{"compound": "MgSnBr6", "space_group": "R-3", "method": "PBEsol", "frequency of the lowest Γ-point optical mode (negative values denote imaginary frequencies) [cm^-1]": 47.37}
{"compound": "lithium zinc phosphide (LiZnP)", "space_group": "P63mc", "method": "r2SCAN", "mean κ_lat (T = 300 K) [W/m·K]": 5.319, "lattice contribution to the thermal conductivity normal to the c axis at 300 K [W/m·K]": 5.274, "lattice thermal conductivity κ_L along c at 300 K [W/m·K]": 5.411, "orientation-averaged phonon thermal conductivity at 300 K for isotopically pure material [W/m·K]": 5.407}
{"compound": "Sn4ZrS9Te", "space_group": "P3m1", "method": "rVV10", "elastic stiffness c33 [GPa]": 34.82, "elastic stiffness c44 [GPa]": 8.36, "Poisson's ratio ν_H in the Hill approximation": 0.276}
{"compound": "AgSnGaF6", "space_group": "P312", "system": "at 5 GPa", "method": "HSE06+BSE", "E_b (lowest direct exciton) [eV]": 1.428, "589 nm refractive index with excitonic contributions included": 1.869}
{"compound": "CsO3Cl", "space_group": "R3m", "method": "PBEsol", "bulk elastic modulus [GPa]": 16}
{"compound": "4H-silicon carbide", "space_group": "P63mc", "system": "+1% biaxial strain in the (10-10) plane", "method": "HSE03", "computed band-gap energy [eV]": 2.8, "measured": "unstrained SiC (4H, P63mc): band gap 3.3 eV (indirect)"}
{"compound": "ordered Mg0.4Zn0.6O", "space_group": "Cm", "method": "evGW@r2SCAN", "computed minimum direct band gap [eV]": 4.403, "measured": "Mg0.4Zn0.6O (alloy, wurtzite, P63mc): optical gap 4.35 eV (film, 298 K, direct-gap plot, excitonic edge, barrier layer, optical transmittance)"}
{"compound": "Hf2GaO", "space_group": "R3m", "method": "r2SCAN", "density [g/cm3]": 12.00, "average nearest-neighbor distance [Å]": 2.445, "a-axis lattice constant [Å]": 3.092, "lattice parameter c [Å]": 22.18, "mean Hf-site bond distance (CN = 3) [Å]": 2.312}
{"compound": "Co2PdPtNi8", "space_group": "C2/m", "method": "EAM (force field)", "bulk elastic modulus [GPa]": 188}
{"compound": "Mg5ZnS2Te4", "space_group": "P3m1", "method": "AM05", "hole effective mass m_h* harmonically averaged over directions [m₀]": 0.510}
{"compound": "YIrCoO6", "space_group": "P312", "method": "HSE06", "remark": "not the ground state", "E_f [eV/atom]": -1.6}
{"compound": "IrNiSn4", "space_group": "P4/mmm", "method": "AM05", "V/N [Å³ per atom]": 20}
{"compound": "Ni2CuIn", "space_group": "Fm-3m", "method": "RPA@r2SCAN", "total-energy difference E − E_I4/mmm [meV per atom]": 16.51}
{"compound": "In3SbSe2", "space_group": "I4/mmm", "system": "+0.8% uniaxial strain along [110]", "method": "LDA", "electronic DOS in a window of about ±0.2 eV centered on the Fermi energy [states/eV per atom]": 0.335, "energy relative to the unstrained structure [meV per atom]": 0.489, "axial stress under uniaxial loading (tensile positive) [GPa]": 0.790}
{"compound": "A-lanthanum oxide", "system": "+1% uniaxial strain along [1-100]", "method": "r2SCAN", "a-axis lattice constant [Å]": 3.955, "lattice parameter c [Å]": 6.106, "density [g/cm3]": 6.595, "average nearest-neighbor distance [Å]": 2.434, "d_min(O–first shell) [Å]": 2.367, "longest O bond length in the first coordination shell [Å]": 2.767, "measured": "unstrained La2O3 (P-3m1): a = 3.93, c = 6.139 Å (powder X-ray diffraction), density 6.5 g/cm³"}
{"compound": "In5Sb3Te3", "space_group": "Pmm2", "method": "PET-OMat-S (machine-learned potential)", "remark": "without LO-TO splitting", "highest Γ-point phonon frequency [cm^-1]": 175}